First-principles data

## Ta4Nb2Mo3W3 (space group R-3m), 1 + 1 superlattice
HISS results
density of states within about 0.4 eV of the Fermi level: 0.415 states/eV per atom

## Mo3W3Si2 (space group R-3), 2 + 2 superlattice
r2SCAN results
energy of formation: -0.20 eV/atom

## cubic perovskite SnPbO₃
mBJ results
computed band gap: 3.20 eV
experiment: SnPbO3 (Fd-3m): band gap 2.8 eV (powder, UV-vis diffuse reflectance)

## InAgSe₂ (space group R3̄m, No. 166)
RPA@r²SCAN results
remark: doubtful: it includes the strain energy of another functional's geometry
energy of formation: -0.43 eV/atom
experiment: InAgSe2 (I-42d): formation enthalpy -241.8 kJ/mol

## Sr₂BaTeSeS (space group P1, No. 1), m/n superlattice, m = 1, n = 1
MACE-MPA-0+D3(BJ) (machine-learned potential) results
shear modulus (Hill average): 25.20 GPa
Young's modulus (Hill average): 62.44 GPa
highest zone-centre vibration of the computed cell: 201.4 cm⁻¹
Poisson's ratio (Hill average): 0.239
longitudinal speed of sound in a polycrystal: 3.996 km/s
transverse speed of sound in a polycrystal: 2.341 km/s

## CoTi₄ (space group I4/m, No. 87)
r2SCAN results
energy of formation: -0.12 eV/atom

## NbS2 (space group R3m)
rVV10 results
density of states within about 0.4 eV of the Fermi level: 0.611 states/eV per atom

## CdCu₂AuSc₄ (space group R3̄m, No. 166)
optPBE-vdW results
volume: 19.3 Å³/atom